When Hf2S5SeZr (P3m1) is calculated with PBE+D3(BJ), the CBM effective mass is 0.62 mₑ.

We ran DFT-PBE on BaMnPAs (I4/mmm) (remark: doubtful) and found that its density of states N(E) averaged over approximately E_F ± 0.2 eV is 0.219 states/eV per atom.

We ran DFT (r2SCAN) on AgGaTe2 (silver gallium ditelluride) (I-42d) and found that its theoretical direct band gap is 0.755 eV. Measurements on it find a band gap of 1.32 eV (chalcopyrite, direct).

We ran DFT (LDA) on C11b NbSi2 (I4/mmm) and found that its a-axis length is 3.244 Å, its unit-cell parameter c is 8.164 Å, its crystallographic density D_x is 5.761 g/cm³ and its average nearest-neighbor distance is 2.662 Å. As measured, NbSi2 (C40, P6222) has a density of 5.66 g/cm³.

When MgGeO2 (Pm) is calculated with PBE+D3(BJ) (remark: doubtful: it includes the strain energy of another functional's geometry), the formation energy from the elements is -1.79 eV/atom.

When GeO8Zr3 (Pmmm) (with the lattice vectors of Zr3NbO8) is calculated with DFT (LDA), the theoretical energy band gap is 0.85 eV.

When LiNaO6Ta2 (R3) (uniaxially strained by +1.5% along [0001]) is calculated with MACE-MPA-0 (machine-learned potential), the cell volume per atom is 11.8 Å3/atom.

We ran DFT-PBEsol on GaAlSb2 (R3m) and found that its C33 is 103.8 GPa and its C44 is 26.34 GPa.

When FeNi (P-6m2) (applied [1-100]–[0001] shear of +3%) is calculated with TPSS, the net magnetization is 1.57 Bohr magnetons per atom. When unstrained Fe0.5Ni0.5 (alloy, Fm-3m) is measured, the saturation moment per atom is 1.69 μB (experimental value quoted from Swartzendruber et al.).

We ran DFT-PBEsol on HfNbO8Zr2 (Pmm2) (uniaxially strained by -0.8% along [001]) (remark: doubtful) and found that its density of states N(E) averaged over approximately E_F ± 0.4 eV is 0.256 states/eV per atom.

When AlGa2InO6 (R3) is calculated with DFT-PBE (remark: without LO-TO splitting), the top zone-centre optical mode is 649 1/cm.

When R8 elemental silicon is calculated with DFT-PBEsol, the a-axis length is 9.369 Å, the unit-cell parameter c is 5.605 Å, the crystallographic density D_x is 2.627 g/cm³, the average nearest-neighbor distance is 2.360 Å, the minimum distance from Si to its nearest neighbors is 2.360 Å and the longest Si–X distance (X = first-shell neighbor) is 2.419 Å. Experimentally, Si (Fd-3m) has a density of 2329 kg/m³ (293 K).

We ran DFT-PBE on As2Ca3Hg3P (P-6) and found that its formation energy from the elements is -0.59 eV/atom.

When Ge5P8Si (Pm) is calculated with PET-MAD-S 1.6 (machine-learned potential) (remark: without LO-TO splitting), the top zone-centre optical mode is 506 1/cm.

When Pb2ZrTiO6 (lead zirconate titanate 50/50) (Pmm2) ((001) in-plane biaxial strain of +1%) is calculated with DFT (r2SCAN), the longest O–X distance (X = first-shell neighbor) is 2.136 Å.

We ran DFT-PBEsol on CHf2N2Zr (C2) (ordered Imm2 structure) and found that its a-axis length is 5.571 Å, its unit-cell edge length b is 9.667 Å, its unit-cell parameter c is 3.220 Å, its crystallographic density D_x is 11.45 g/cm³ and its average nearest-neighbor distance is 2.253 Å.

We ran PET-MAD-S 1.6 (machine-learned potential) on CGe3 (P-3m1) and found that its C44 is 44.48 GPa.

We ran HSE06@PBE on CaFMgN (I-4m2) and found that its theoretical direct band gap is 2.198 eV.

We ran PBE0@PBE on CdMgTe4Zn2 (Cm) ((001) in-plane biaxial strain of +1.5%) and found that its theoretical direct band gap is 2.478 eV.

When SnTe8TiZr2 (P2/m) is calculated with PBE+D3(BJ), the formation energy from the elements is -0.61 eV/atom.

When CuAu-ordered GaInSb2 is calculated with MACE-MPA-0+D3(BJ) (machine-learned potential), the formation energy from the elements is -0.07 eV/atom.

We ran HSE06@PBE on C2PbSi (P6_3mc) and found that its theoretical direct band gap is 1.501 eV.

When Ga7InSSe7 (P3m1) (uniaxially strained by +2% along [11-20], zero transverse strain) is calculated with PBE0@PBE, the theoretical energy band gap is 1.90 eV.

When CaHgOS (P63mc) (+1.6% biaxial strain in the (0001) plane, other dimensions held) is calculated with SevenNet-0 (machine-learned potential), the lowest Γ-point phonon frequency excluding acoustic modes (imaginary reported as negative) is 25.73 1/cm.

We ran rev-vdW-DF2 on TaNb3P4 (C2) (-1.5% uniaxial strain along [100]) and found that its strain energy E_s is 4.320 meV atom⁻¹ and its uniaxial stress (+ tensile, − compressive) is -5.884 GPa.

When GeO4Si (Cmmm) ((001) in-plane biaxial strain of +3%) is calculated with DFT-PBEsol, the ε_s is 15.8.

We ran DFT (r2SCAN) on B20 ruthenium monosilicide and found that its theoretical energy band gap is 0.29 eV. When RuSi (P213) is measured, the band gap is 0.26 eV (electrical transport).

We ran revTPSS on Al2GaInSb4 (P1) (ordering with P1 symmetry, 58% of pairs unlike) (remark: doubtful: it includes the strain energy of another functional's geometry) and found that its formation energy from the elements is -0.06 eV/atom.

When MgO4Zn3 (Amm2) (uniaxially strained by +1.5% along [001]) is calculated with DFT (LDA), the theoretical direct band gap is 1.178 eV. As measured, MgO4Zn3 (alloy, P63mc) has a band gap of 3.83 eV (film, optical absorption).

We ran DFT-PBE on GeHf2N4 (Pm) and found that its CBM effective mass is 0.41 mₑ.

When C15 Al2Ca (Fd-3m) is calculated with DFT-PBE, the lowest Γ-point phonon frequency excluding acoustic modes (imaginary reported as negative) is 176.1 1/cm.

We ran PET-MAD-S 1.6 (machine-learned potential) on Hg2MgSe6Zn3 (P1) (ordering with P1 symmetry, 50% of pairs unlike) and found that its cell volume per atom is 25.4 Å3/atom.